First-principles data

Within PET-OMAD-S (machine-learned potential), the (110) surface of rock-salt ScN [Fm-3m] (9.6 Å film) is found to have a surface energy σ of 2.84 J m-2.

Al₄Ga₂As₃I₃ [Cm] was studied in r2SCAN+rVV10, where its density of states N(E) averaged over approximately EF ± 0.4 eV equals 0.235 states/eV per atom.

In experiments on SiO2 (amorphous), the ionisation energy is 9.4 eV. Within PBE+D4, the (0001) surface of quartz (silica) [P3₂21] (7.3 Å film) is found to have an ionization potential (IP) of 8.48 eV.

Within rSCAN, an atomically thin sheet of zinc indium sulfide (remark: doubtful) is found to have an ionization potential (IP) of 6.63 eV.

Within GGA-PBE, the (111) surface of PdMg₃ [Pm3̄m] (4.8 Å film) (remark: doubtful: it includes the strain energy of another functional's geometry) is found to have a surface energy σ of 0.79 J m-2.

A (110)-oriented film of Ca₂SrPBi (about 9 Å thick (on the ordered crystal's own axes), with Sb for the outermost Bi) was studied in HSE06 hybrid DFT, where its ionization potential (IP) equals 3.81 eV.

Within PBE+D3(BJ), SnGe2Si3N8 [Pm] is found to have a calculated maximum gap around the Fermi energy of 2.614 eV and a calculated electronic gap between occupied and empty levels of 2.614 eV.

Al8C3Si2Ge [Cm] was studied in DFT-LDA, where its density of states N(E) averaged over approximately EF ± 0.4 eV equals 0.184 states/eV per atom.

An atomically thin sheet of manganese thiogallate [R3m] (1 layer) was studied in PBE+D3(BJ), where its cleaving energy equals 0.50 J m-2.

Within GGA-PBE, Zn₈Se₂Te₃S₃ [Pm] is found to have an electron effective mass of 0.11 m_0.

Experimentally, bulk ZnS (F-43m) has a band gap of 3.72 eV (single crystal, 300 K). The (110) surface of zinc-blende ZnS [F-43m] (15.1 Å film) was studied in HSE06@PBE, where its calculated direct gap Eg,dir equals 3.547 eV.

Within r2SCAN meta-GGA, In₂GaAsP₂ [P4mm] (remark: doubtful: it includes the strain energy of another functional's geometry) is found to have an alloy formation enthalpy from the P4mm parent compounds In₃AsP₂ and Ga₃AsP₂ of 46.58 meV atom⁻¹.

Within GGA-PBE, the neutral Ge vacancy (V_Ge) (site 8 of 13) in SnGe₁₃Si₂ [P3m1] (64-atom cell, from the pure elements) (remark: doubtful) is found to have a defect formation enthalpy ΔHf of 0.99 eV.

Within GGA-PBEsol, Zn-site Al (Al_Zn) (site 2 of 2) in MgZn₂O₃ [R3] (1 in 8) is found to have a substitutional energy of -2.50 eV.

Within GGA-PBE, chalcopyrite copper aluminum disulfide [I4̄2d] is found to have a ΔHf of -0.82 eV per atom.

AgAuY₂O₄ [P6̄m2] was studied in GGA-PBEsol, where its cell length a equals 3.512 Å and its lattice parameter c equals 12.10 Å.